First-principles data

## NiZnO4 in Amm2
rev-vdW-DF2 results
theoretical band gap: 0.00 eV

## GaB3N3P in #25, at 8 GPa
rev-vdW-DF2 results
theoretical band gap: 1.36 eV

## rutile nickel fluoride, +1.6% biaxial strain in the (001) plane, other dimensions held
GGA-PBEsol results
theoretical band gap: 1.04 eV
measured: unstrained NiF2 (P42/mnm): band gap = 9.0 eV

## Zn2Sn3O8 in P63mc, -3% biaxial strain in the (0001) plane, other dimensions held
HSE06@PBE results
theoretical band gap: 3.67 eV

## Ga2NP in #156, -3% biaxial strain in the (0001) plane
LDA results
theoretical band gap: 0.00 eV

## alpha-sodium alanate, -4.5% biaxial strain in the (001) plane, other dimensions held
PBE+D3 results
theoretical band gap: 4.53 eV

## Ba2ZrSnO6 in #123
LAK results
theoretical band gap: 4.24 eV
measured: BaZr0.5Sn0.5O3 (alloy, Pm-3m): band gap = 4.2 eV (UV-vis diffuse reflectance at room temperature)

## Cs2NaInF6 in Fm-3m
GGA-PBE results
theoretical band gap: 5.28 eV

## ScAg3C in Pm-3m
r²SCAN results
theoretical band gap: 0.00 eV

## KBiTe2 in #166, on the lattice of TlBiTe2
PW91 results
theoretical band gap: 1.07 eV

## GeSi5 in #12, -4.5% uniaxial strain along [010], other dimensions held
r2SCAN0 results
theoretical band gap: 1.18 eV

## Sn5Si3 in #8
TPSS results
theoretical band gap: 0.00 eV

## Al3PAs2 in #119, -1.5% uniaxial strain along [100]
HSE06@PBE results
theoretical band gap: 2.02 eV

## Zr2CN in #123, +1.5% uniaxial strain along [001]
GGA-PBE results
theoretical band gap: 0.00 eV

## NiSi in Pmmn, +2.4% biaxial strain in the (100) plane
RPBE results
theoretical band gap: 0.00 eV
measured: unstrained NiSi (Pnma): band gap = 0 eV (metallic, no gap)

## MnWO4 in Cmmm, no spin
WC results
theoretical band gap: 0.00 eV